MnCo2Ge in Fm-3m (-4.5% biaxial strain in the (001) plane, other dimensions held) was studied in r2SCAN+rVV10, where its density of states within about 0.2 eV of the Fermi level equals 0.262 states/eV per atom, its mean Fermi velocity equals 6.036 10⁵ m/s, its spin polarisation near the Fermi level equals 97.07 %, its largest spin moment on one atom equals 3.085 μB, its energy relative to the unstrained cell equals 80.00 meV/atom and its mean in-plane stress, positive in tension equals -28.01 GPa. Measurements on unstrained MnCo2Ge (Fm-3m) find an ordered moment of 3.25 μB (for Mn, XMCD).

Within DFT-PBEsol, Fe2Pt in Cmmm is found to have a density of states within about 0.2 eV of the Fermi level of 1.018 states/eV per atom, a spin polarisation near the Fermi level of -44.12 % and a largest spin moment on one atom of 2.724 μB.

Al5P3AsSb in R3m (constrained to the Ga5P3AsSb lattice) was studied in DFT-PBEsol, where its density of states within about 0.2 eV of the Fermi level equals 0.044 states/eV per atom.

W2IrRu in P4/mmm was studied in DFT-HSE06, where its density of states within about 0.2 eV of the Fermi level equals 0.495 states/eV per atom and its mean Fermi velocity equals 8.126 10⁵ m/s.

Within DFT-r2SCAN, TaCuAl2 in P4/mmm is found to have a density of states within about 0.2 eV of the Fermi level of 0.244 states/eV per atom, a mean Fermi velocity of 6.706 10⁵ m/s, a shear modulus (Hill average) of 96.84 GPa, a Young's modulus (Hill average) of 240.7 GPa, an elastic constant C11 of 267.3 GPa and an elastic constant C12 of 105.5 GPa.

Cr3Si-type Nb3Rh was studied in HSE12+SOC, where its density of states within about 0.2 eV of the Fermi level equals 0.327 states/eV per atom.

Within SCAN, TaAu in P4/nmm (ε_[100] = +2.4%, uniaxial) is found to have a density of states within about 0.2 eV of the Fermi level of 0.700 states/eV per atom and a mean Fermi velocity of 5.477 10⁵ m/s.

Within DFT-HSE06, TaTi3Au2 in Amm2 is found to have a density of states within about 0.2 eV of the Fermi level of 0.685 states/eV per atom, a shear modulus (Hill average) of 48.53 GPa, a Young's modulus (Hill average) of 132.2 GPa, a Poisson's ratio (Hill average) of 0.362, a longitudinal speed of sound in a polycrystal of 4.388 km/s and a transverse speed of sound in a polycrystal of 2.042 km/s.

Within WC, NbAs in P4/nmm (on the lattice of HfAs) is found to have a density of states within about 0.2 eV of the Fermi level of 0.804 states/eV per atom and a mean Fermi velocity of 4.251 10⁵ m/s.

MgTiCuZn in F-43m (at 5 GPa) was studied in DFT-PBEsol, where its density of states within about 0.2 eV of the Fermi level equals 0.511 states/eV per atom and its mean Fermi velocity equals 4.247 10⁵ m/s.

TiMoSSe3 in P3m1 (+1.6% biaxial strain parallel to (0001)) was studied in DFT-r2SCAN, where its density of states within about 0.2 eV of the Fermi level equals 0.364 states/eV per atom.

TaVRu2 in P4/mmm (constrained to the ZrVRu2 lattice) was studied in DFT (LDA), where its density of states within about 0.2 eV of the Fermi level equals 1.564 states/eV per atom, its mean Fermi velocity equals 2.552 10⁵ m/s, its spin polarisation near the Fermi level equals 47.49 % and its largest spin moment on one atom equals 0.890 μB.

Within optB88-vdW, CdMg2Cu2 in I4/mmm (remark: doubtful) is found to have a density of states within about 0.2 eV of the Fermi level of 0.330 states/eV per atom.

Within DFT (LDA), V2Ru in P4/mmm is found to have a density of states within about 0.2 eV of the Fermi level of 0.851 states/eV per atom.

AuBeAs in P63mc was studied in DFT (LDA), where its density of states within about 0.2 eV of the Fermi level equals 0.071 states/eV per atom.

HfZrZn in P63/mmc (on the lattice of HfZrAl) was studied in r2SCAN+rVV10, where its density of states within about 0.2 eV of the Fermi level equals 1.213 states/eV per atom.

MnHgSeTe in P3m1 was studied in DFT-PBEsol (remark: not the ground state), where its density of states within about 0.2 eV of the Fermi level equals 0.182 states/eV per atom, its spin polarisation near the Fermi level equals -52.84 % and its largest spin moment on one atom equals 4.320 μB.

Within DFT-r2SCAN, PbGe in P3m1 is found to have a density of states within about 0.2 eV of the Fermi level of 0.376 states/eV per atom.

Within LDA (VWN), A15 V3Al is found to have a density of states within about 0.2 eV of the Fermi level of 1.955 states/eV per atom and a largest spin moment on one atom of 0.000 μB.

Within WC, TaAg2In in F-43m is found to have a density of states within about 0.2 eV of the Fermi level of 0.664 states/eV per atom and a mean Fermi velocity of 3.012 10⁵ m/s.

ZrVIr in Imma was studied in DFT-HSE06, where its density of states within about 0.2 eV of the Fermi level equals 0.505 states/eV per atom.

Zr2AgAl in P4/mmm (+1.5% uniaxial strain along [110], other dimensions held) was studied in DFT-r2SCAN (remark: doubtful: the average over energy may be far from the value at the Fermi level itself, and can even change the other way), where its density of states within about 0.2 eV of the Fermi level equals 0.814 states/eV per atom.

Within DFT-PBEsol, Ga3SeP2 in Immm is found to have a density of states within about 0.2 eV of the Fermi level of 0.301 states/eV per atom, a shear modulus (Hill average) of 51.67 GPa, a Young's modulus (Hill average) of 130.4 GPa, a Poisson's ratio (Hill average) of 0.262, a longitudinal speed of sound in a polycrystal of 5.373 km/s and a transverse speed of sound in a polycrystal of 3.050 km/s.

Within DFT-PBEsol, orthorhombic CoSe2 in Pnnm is found to have a density of states within about 0.2 eV of the Fermi level of 0.833 states/eV per atom, a shear modulus (Hill average) of 62.35 GPa, a Young's modulus (Hill average) of 160.9 GPa, a Poisson's ratio (Hill average) of 0.291, a longitudinal speed of sound in a polycrystal of 5.379 km/s and a transverse speed of sound in a polycrystal of 2.922 km/s.